With DFT (PBE), we obtain for the (110) surface of NbP (I41md) (5.9 Å film) a work function of 3.81 eV.
Calculations on Cl4 Cs1 K3 (C2/m, #12) with DFT (PBE) yield a lattice constant a of 15.37 Å, a lattice constant b of 4.621 Å and a lattice constant c of 8.058 Å.
Calculations on the (100) surface of tetragonal strontium titanate (I4/mcm, #140) (5.6 Å film) with rigid-ion Morse (force field) (remark: doubtful) yield a surface energy of 1.35 J/m2.
As measured, Al (Fm-3m) has a mean surface energy of 1.14 J/m² (at 23-32% of melting temperature, possibly oxidized surface, void annealing). Calculations on the (10-10) surface of dhcp aluminum (9.9 Å film) with PBE+D3(BJ) yield a surface energy of 1.26 J/m2.
With DFT (PBEsol), we obtain for Cu2 S1 Se1 (P3m1, #156) a formation energy of -0.15 eV/atom.
Calculations on C1 Si7 (P-43m, #215) with r2SCAN meta-GGA yield a density of states within about 0.4 eV of the Fermi level of 0.065 states/eV per atom, a highest zone-centre vibration of the computed cell of 592.2 cm⁻¹ and an energy of mixing from C and Si in the Fd-3m structure of 170.3 meV/atom.
With HSE06@PBE, we obtain for an atomically thin sheet of Ge2 Se1 Te1 (P2$_{1}$/m, #11) (2 layers) (remark: doubtful: the cells may differ in a second way, such as a distortion that only some of them made, so their differences needn't come from the stated change) an electron affinity of 3.67 eV.
In the lab, Li2CuO2 (Immm) shows an ordered moment of 0.96 μB (orthorhombic Immm, for Cu, powder neutron diffraction). Calculations on lithium cuprate (Li$_{2}$CuO$_{2}$) (Immm, #71) with HSE06 hybrid DFT yield a calculated gap between filled and empty levels of 2.897 eV and a largest spin moment on one atom of 0.667 μB.
Calculations on the (111) surface of Al3 Cu1 (Pm-3m, #221) (4.5 Å film) with DFT (PBEsol) yield a surface energy of 0.97 J/m2.
Calculations on the (0001) surface of hcp lutetium (16.4 Å film) with DFT (PBE) yield a density of states within about 0.2 eV of the Fermi level of 2.187 states/eV per atom.
With MS2, we obtain for a Si-for-Sc substitution in a sheet of Cl1 Sc1 Te1 (under +1% of biaxial strain in its plane, 14.3% Si) a net spin moment of the cell of 1 μB and a largest spin moment on one atom of 0.224 μB.
Calculations on the (11-20) surface of As1 Ga1 In1 N1 (P3m1, #156) (5.6 Å film) with PET-OMAD-S (machine-learned potential) yield a surface energy of 0.67 J/m2.
With PET-OMat-S (machine-learned potential), we obtain for Si4Sn3Ge (P-43m) a shear modulus (Hill average) of 37.38 GPa, a Young's modulus (Hill average) of 91.74 GPa, a highest zone-centre vibration of the computed cell of 349.4 cm⁻¹, an energy of mixing from SiSn and SiGe in the F-43m structure of 22.09 meV/atom, a Poisson's ratio (Hill average) of 0.227 and a Vickers hardness (empirical estimate) of 5.644 GPa.
With optB88-vdW, we obtain for Ag1 Cu1 O1 (P4$_{3}$22, #95) a volume of 15.9 Å³/atom.
When ZrO2 (tetragonal, P42/nmc) is measured, the smallest direct gap is 5.87 eV (film, nanostructure, 5 nm layers in Al2O3 nanolaminate, Al2O3 absorption subtracted, optical transmission and reflection). Calculations on the (100) surface of tetragonal zirconia (5.4 Å film) with HSE03 yield a calculated smallest direct gap of 3.859 eV.
Calculations on Ge1 N8 Si2 Zr3 (Pm, #6) with DFT (PBE) yield a mean distance from Zr to its 4 nearest neighbours of 2.061 Å.